First-principles data

Task: estimate the PBEsol result for RuW2NbO8 (Cmmm) (+3% strain applied along the [001] axis).
Answer: cell volume per atom 11.1 Å^3/atom

Task: estimate the PBE result for Sn2GeSi (Pm).
Answer: cell volume per atom 28.7 Å^3/atom

Task: estimate the PBE result for Co3Fe (Pm-3m).
Answer: cell volume per atom 11.2 Å^3/atom

Task: estimate the MACE-MPA-0 (machine-learned potential) result for ZrGeSiO6 (P2).
Answer: cell volume per atom 18.7 Å^3/atom

Q: What does PET-OMat-S (machine-learned potential) give for TaVO5 (P21/m) (biaxially strained by -1.5% in the (010) plane)?
A: The cell volume per atom is 13.1 Å^3/atom.
Experimentally, unstrained TaVO5 (Pnma) has a volume of 16.19 Å³/atom (diffraction).

Q: What does PET-MAD-S 1.6 (machine-learned potential) give for ordered Mg0.5Zn0.5O (P3m1) (biaxially strained by +1% in the (0001) plane)?
A: The cell volume per atom is 11.9 Å^3/atom.

Q: What does LDA give for ScYAl2O6 (I-42m) (under an applied pressure of 5 GPa)?
A: The cell volume per atom is 9.2 Å^3/atom.

Q: What does PBEsol give for In3ScN4 (Pm)?
A: The cell volume per atom is 15.1 Å^3/atom.

Q: What does MACE-MPA-0 (machine-learned potential) give for zinc-blende AlSb?
A: The cell volume per atom is 29.9 Å^3/atom.
Experiment gives it a volume of 28.86 Å³/atom (diffraction).

Task: estimate the LDA result for ordered NiGe0.5Si0.5 (Pmm2).
Answer: cell volume per atom 11.7 Å^3/atom

Q: What does MACE-MPA-0+D3(BJ) (machine-learned potential) give for Cs3ZnCl5 (I4/mcm)?
A: The cell volume per atom is 34.6 Å^3/atom.
Measurements on it find a volume of 34.39 Å³/atom (292 K, diffraction).

Q: What does rigid-ion Morse (force field) give for TiSi2O6 (C2) (+1.5% biaxial strain in the (001) plane)?
A: The cell volume per atom is 14.8 Å^3/atom.

Q: What does PBE give for L12 Pd3Fe (Pm-3m)?
A: The cell volume per atom is 14.7 Å^3/atom.

Q: What does vdW-DF-C09 give for cubic RbCdCl3?
A: The cell volume per atom is 27.9 Å^3/atom.
When RbCdCl3 (Pnma) is measured, the volume is 26.90 Å³/atom (diffraction).

Q: What does PET-OMat-S (machine-learned potential) give for W2Ru (P-3m1)?
A: The cell volume per atom is 15.6 Å^3/atom.

Task: estimate the MACE-MPA-0 (machine-learned potential) result for CaSeO4 (P6222).
Answer: cell volume per atom 17.2 Å^3/atom

Q: What does PBEsol give for CoAg (P-6m2) (biaxially strained by -1% in the (11-20) plane)?
A: The cell volume per atom is 13.6 Å^3/atom.

Q: What does PET-OMAD-S (machine-learned potential) give for SnSi2O6 (C2/c)?
A: The cell volume per atom is 12.2 Å^3/atom.

Task: estimate the PET-OMat-S (machine-learned potential) result for FeCoPtNi (Pmmm).
Answer: cell volume per atom 12.4 Å^3/atom

Task: estimate the LDA result for Pb2ScNbO6 (Amm2).
Answer: cell volume per atom 13.3 Å^3/atom

Task: estimate the revPBE result for Rb2KCrF6 (Fm-3m).
Answer: cell volume per atom 18.9 Å^3/atom
When Rb2KCrF6 (Fm-3m) is measured, the volume is 17.14 Å³/atom (diffraction).

Q: What does rSCAN give for wurtzite InSb (under an applied pressure of 0.5 GPa)?
A: The cell volume per atom is 34.7 Å^3/atom.
Experiment gives InSb (F-43m) at ambient pressure a volume of 33.98 Å³/atom (diffraction).

Task: estimate the vdW-DF2 result for Se (Pmma) (biaxially strained by +1.2% in the (100) plane).
Answer: cell volume per atom 27.1 Å^3/atom
As measured, unstrained Se (P21/c) has a volume of 30.28 Å³/atom (diffraction).

Q: What does PET-OMAD-S (machine-learned potential) give for InAlSe3 (R-3)?
A: The cell volume per atom is 22.8 Å^3/atom.